Calculated properties

LuTaO4 (P2/c) / MACE-MPA-0 (machine-learned potential) / volume: 12.6 Å³/atom; vs experiment: volume 11.92 Å³/atom (diffraction)